| Crystal | Space group | Case | Functional | Remark | Result | experiment |
|---|---|---|---|---|---|---|
| InBP2 | P3m1 | (11-20) surface, 3.7 Å film | PBE+D3(BJ) | - | calculated E_g (direct) 0.917 eV | - |
| rhombohedral antimony telluride | R-3m | 2D form, 1 layer | LAK | - | ionisation energy 4.8 eV | - |
| AgCuIn4 | - | (100) film, about 10 Å thick, with Pd for the outermost In | GGA-PBEsol | - | average nearest-neighbor distance 2.587 Å; thickness between the outermost atoms 7.150 Å; nearest-neighbour distance from a substitution site to the rest of the slab 2.509 Å | - |
| rhombohedral Bi2Te2S | R-3m | 2D form, 1 layer | PBE+D3(BJ) | - | frequency of the lowest Γ-point optical mode (negative values denote imaginary frequencies) 38.13 cm-1 | - |
| tetragonal AlB2N3 | I-4m2 | (100) slab, 8.1 Å film | GGA-PBEsol | - | calculated E_g (direct) 1.453 eV | - |
| monoclinic Al2Cu | C2/m | - | GGA-PBEsol | - | volume per atom 14 Å^3/atom | Al2Cu (I4/mcm): volume = 14.96 Å³/atom (diffraction) |
| LaAuO2 | R-3m | - | GGA-PBEsol | - | a-axis length 3.854 Å; c 17.71 Å | - |
| C14 zirconium dialuminide | P63/mmc | silicon-on-aluminum substitution (site 1 of 2), 1 in 24 | GGA-PBEsol | - | density of electronic states g(E) within roughly 0.4 eV on either side of the Fermi level 0.370 states/eV per atom | - |
| orthorhombic HfGeSi2O8 | Pmmm | - | GGA-PBE | - | ΔE_f -2.4 eV atom⁻¹ | - |
| Sc3AlN4 | R-3m | - | r²SCAN | - | a-axis length 3.111 Å; c 30.35 Å | - |
| Fe2CoNi | Cmcm | (001) surface, 6.1 Å film | r²SCAN | - | density of electronic states g(E) within roughly 0.2 eV on either side of the Fermi level 0.540 states/eV per atom; spin polarization near E_F -49.73 %; highest spin moment of any atom 3.125 μB | - |
| Ga3NPAs | P3m1 | Si substituting for P, 1 in 4 | GGA-PBE | - | a-axis length 3.732 Å; c 9.318 Å; mean dopant–neighbour distance over the 4 closest atoms 2.360 Å; per-atom volume change ΔV/V_0 0.354 % | - |
| BN | F-43m | - | DFT-LDA | - | volume per atom 6 Å^3/atom | volume = 5.91 Å³/atom (diffraction) |
| monoclinic K6Cl5Br | C2/m | sulfur-on-chlorine substitution (site 1 of 3), 10% S | GGA-PBE | - | net μ_spin per cell 1 μB; highest spin moment of any atom 0.759 μB | - |
| tetragonal MoNi | P4/mmm | under +1.6% of biaxial strain in the (001) plane | WC | - | density of electronic states g(E) within roughly 0.4 eV on either side of the Fermi level 1.022 states/eV per atom | - |
| trigonal ordered Ga0.75Al0.25N | P3m1 | germanium-on-aluminum substitution, 1 in 4 | rev-vdW-DF2 | doubtful: it includes the strain energy of another functional's geometry | energy of substitution 4.4 eV | - |
| YPd2Sb2 | P4/nmm | (100) surface, 8.9 Å film | r2SCAN+rVV10 | - | workfunction 4.2 eV | - |
| cubic germanium nitride | I-43d | neutral germanium vacancy defect, 28-atom cell, Ge-rich | PBE+D3(BJ) | doubtful: it includes the strain energy of another functional's geometry | formation energy E_f 7.7 eV | - |
| Al2Ge2O7 | C2/c | (001) surface, 4.6 Å film | GGA-PBE | - | EA 3.3 eV | - |
| monoclinic InGa5Se4S2 | Cm | 2D form, 2 layers | HSE06@PBE | - | calculated band gap 2.3 eV | - |
| orthorhombic bismuth phosphate | Cmcm | (001) slab, 10.8 Å film | SevenNet-0 (machine-learned potential) | - | surface energy per unit area 0.3 J m-2 | - |
| rhombohedral ordered MgS0.6Se0.4 | R3m | (11-20) slab, 4.1 Å film | PBE+D3(BJ) | - | EA 3.0 eV | - |
| orthorhombic RuIrCo | Imm2 | (100) slab, 5.4 Å film | GGA-PBE | - | net spin moment 0.6 μ_B/atom | - |
| Hf2TiS3Se3 | P3m1 | - | MACE-MPA-0+D3(BJ) (machine-learned potential) | - | bulk modulus 35 GPa | - |